cubic CsKSnCl$_{6}$ (F-43m) was studied in HSE06@PBE, where its calculated E$_{g}$^dir equals 3.848 eV. trigonal lanthanum yttrium oxide (P3m1) (ε$_{biax}$ = +4.5% in the (10-10) plane) was studied in GW (G0W0@PBE), where its calculated E$_{g}$^dir equals 5.679 eV. As measured, BiI3 (R-3) has a smallest direct gap of 1.96 eV (single crystal, spectroscopic ellipsometry). Within PBE+D3(BJ), BiI3 (P-31m) is found to have a calculated E$_{g}$^dir of 2.201 eV. In the lab, NaCl (Fm-3m) at ambient pressure shows a band gap of 8.5 eV. rock-salt NaCl (Fm-3m) (at 3 GPa) was studied in GW (G0W0@PBE), where its calculated E$_{g}$^dir equals 8.475 eV. Within DFT-PBEsol, BaSrHfZrO6 (R-3m) (+1% uniaxial strain along [1-100]) is found to have a calculated E$_{g}$^dir of 3.304 eV. Within PW91, Ba3ZrSn2O9 (P4/mmm) is found to have a calculated E$_{g}$^dir of 1.907 eV. Within DFT-PBEsol, trigonal AlCu$_{2}$InO$_{4}$ (P-3m1) is found to have a calculated E$_{g}$^dir of 1.325 eV. As measured, HgGa2S4 (I-4) has a band gap of 3.0 eV (extrapolated to 0 K, by photoluminescence excitation, on a single crystal). Within HSE06@PBE, tetragonal mercury thiogallate (I-4) (using the HgGa$_{2}$Se$_{4}$ cell parameters) is found to have a calculated E$_{g}$^dir of 1.999 eV. Within HSE06@PBE, cubic perovskite cesium cadmium fluoride (Pm-3m) (under uniaxial strain of +3.6% in the [001] direction, other dimensions fixed) is found to have a calculated E$_{g}$^dir of 6.358 eV. Within HSE03, berlinite aluminium phosphate is found to have a calculated E$_{g}$^dir of 7.265 eV. InGaAl2O6 (Cm) (-0.75% biaxial strain in the (010) plane) was studied in DFT (LDA), where its calculated E$_{g}$^dir equals 2.915 eV. LiScF4 (R-3m) (+3% shear strain between [0001] and [1-100]) was studied in GW (G0W0@PBE), where its calculated E$_{g}$^dir equals 10.29 eV. orthorhombic Sc$_{6}$InAlN$_{8}$ (Pmmm) (uniaxial [100] strain of +1.5%) was studied in DFT-r2SCAN, where its calculated E$_{g}$^dir equals 0.888 eV. rhombohedral Li$_{2}$GaAlGe$_{2}$ (R3m) was studied in DFT-PBEsol (remark: doubtful: the gap is so narrow that the bands may be crossed or inverted), where its calculated E$_{g}$^dir equals 0.200 eV. tetragonal Zr$_{5}$SiN$_{8}$ (I-4) was studied in DFT-PBE, where its calculated E$_{g}$^dir equals 1.615 eV. In the lab, GaTe0.5Se0.5 (alloy, monoclinic, C2/m) shows a band gap of 1.8 eV (nanostructure, photoluminescence). rhombohedral ordered GaTe$_{0.5}$Se$_{0.5}$ (R3m) (ε$_{biax}$ = -2.4% in the (0001) plane) was studied in HSE06@PBE, where its calculated E$_{g}$^dir equals 1.609 eV.